DFT results

PET-OMat-S (machine-learned potential) run on Ta3ZrBe8 (space group Fmmm) finished: enthalpy of formation = -0.2 eV per atom
DFT-r2SCAN run on CdPb2S2Se (space group Imm2), [001]–[100] shear strain: +0.75% finished: directional harmonic mean hole mass ⟨1/mh*⟩⁻¹ = 0.261 m₀, E(ε) − E(0) = 0.136 meV atom⁻¹, shearing stress = 0.229 GPa
DFT-r2SCAN run on Hg4Mg2SSe5 (space group P3m1), -2% (0001) biaxial strain finished: lattice parameter along the a axis = 4.210 angstrom, unit-cell edge length c = 21.35 angstrom, mass per unit volume = 6.475 g/cm3, average nearest-neighbor distance = 2.589 angstrom, minimum first-shell coordination distance d_min of Se = 2.566 angstrom, largest Se–ligand distance in the first coordination shell = 2.669 angstrom
DFT-HSE06 run on Al2ZnSiN4 (space group I-42m) finished: mean atomic volume = 10 Å^3/atom
PET-MAD-S 1.6+D3(BJ) (machine-learned potential) run on AgInTeS (space group I212121), -1% uniaxial strain along [100] finished: E(ε) − E(0) = 0.139 meV atom⁻¹, axial stress under uniaxial loading (tensile positive) = -0.157 GPa
optB88-vdW run on C5H3I2N (space group Fmm2) finished: mean atomic volume = 16 Å^3/atom; vs experimental value: volume = 16.30 Å³/atom (148 K, diffraction)
SevenNet-l3i5 (machine-learned potential) run on HfBi2CaO6 (space group P-6m2) finished: mean atomic volume = 16 Å^3/atom
r2SCAN+rVV10 run on PtHfMo2Se8 (space group P2/m), external pressure of 2 GPa finished: mean atomic volume = 21 Å^3/atom
vdW-DF2 run on NiTi3MoSi7 (space group Pmm2) (remark: doubtful: it includes the strain energy of another functional's geometry) finished: enthalpy of formation = 0.1 eV per atom
MN12-SX run on Pb4SSe2Te (space group F222) (remark: doubtful) finished: extinction coefficient κ (λ = 589 nm) = 0.557
GAM run on Ti2Pd5Cu (space group I4/mmm) finished: enthalpy of formation = -0.4 eV per atom
MACE-MPA-0 (machine-learned potential) run on Mn2C (space group Pnnm), +1.6% [010] uniaxial strain finished: E(ε) − E(0) = 1.451 meV atom⁻¹, axial stress under uniaxial loading (tensile positive) = 3.127 GPa
DFT-r2SCAN run on CdTl2SiS4 (space group I-42m), fixed Tl2CdGeS4 cell finished: directional harmonic mean hole mass ⟨1/mh*⟩⁻¹ = 0.847 m₀, Hill shear modulus = 11.82 GPa, polycrystalline Young's modulus (Hill) = 31.46 GPa, single-crystal elastic constant C11 = 48.91 GPa, single-crystal elastic constant C12 = 17.87 GPa
DFT-PBEsol run on GaAgMgSe3 (space group Cm) (remark: without LO-TO splitting) finished: highest Γ-point phonon frequency = 296 cm⁻¹
GFN1-xTB (tight binding) run on PbGe2Si5 (space group Pmm2) finished: Hill shear modulus = 24.48 GPa, polycrystalline Young's modulus (Hill) = 65.53 GPa, polycrystalline Poisson's ratio ν (Hill average) = 0.339, polycrystalline longitudinal elastic wave velocity vl = 4.927 km s⁻¹, polycrystalline transverse sound velocity = 2.433 km s⁻¹, elastic-constant Debye temperature TD = 279.1 K
DFT-HSE06 run on ScB4N5 (space group I-4) finished: electron effective mass m* = 1.82 m₀